DFT results

KAgMnBr6 (P312) by HSE06 -> calculated direct band gap 0.69 eV
Y3Ni4B4N3 (I4/mmm) by r²SCAN -> average Bader charge of Y 1.90 e, average Bader charge of Ni -0.20 e, average Bader charge of B 0.42 e, average Bader charge of N -2.20 e
Ga9 Ru5 Sr2 (I4/mmm, #139) by r²SCAN -> free-carrier plasma energy without interband screening 2.07 eV, lowest plasmon excitation energy 15.57 eV, solar energy absorption of an opaque layer 50 %, visible light transmittance of a 10 nm film 23 %, energy width ΔE of the hyperbolic window 0.00 eV, mean imaginary part of the interband dielectric function from 800 to 2500 nm 25
Ca2 Cu1 Ga1 Ir1 (Imm2, #44) by r²SCAN -> reflectivity (450 nm) 46 %, reflectivity (550 nm) 50 %, reflectivity (633 nm) 50 %, reflectivity (650 nm) 50 %
Co2 O5 Sr2 (C2, #5) by HSE06 -> magnitude of the largest Co magnetic moment within atomic spheres 2.78 μB, magnitude of the largest O magnetic moment within atomic spheres 0.25 μB [lab value: SrCoO2.5 (Ima2): ordered moment = 3.12 μB (for Co, give or take 0.13, the larger of two, on the octahedral site, at 10 K, by neutron diffraction, on a powder)]
Ir1 Ta1 (P21/m, #11) by r²SCAN -> occupation n_5d per Ta atom 3.9, normalized first moment of the occupied Ta 5d projected density of states about E_F -3.09 eV, occupation n_5d per Ir atom 7.9, normalized first moment of the occupied Ir 5d projected density of states about E_F -3.54 eV
Ca1 Cu1 S1 Sc1 Te2 (Cmcm, #63) by r²SCAN -> linear pressure coefficient of E_g -45.0 meV/GPa, calculated hydrostatic deformation potential of the gap (dE_g/dlnV) 2.47 eV, calculated hydrostatic deformation potential of the lowest direct gap (dE/d ln V) 1.76 eV, incompressibility K 55.0 GPa
Cl1 O3 Se1 Tb1 (Pnma, #62) by r²SCAN -> stiffness matrix element C11 36.5 GPa, stiffness matrix element C12 11.8 GPa, stiffness matrix element C13 38.5 GPa, stiffness matrix element C22 170 GPa, stiffness matrix element C23 26.6 GPa, stiffness matrix element C33 115 GPa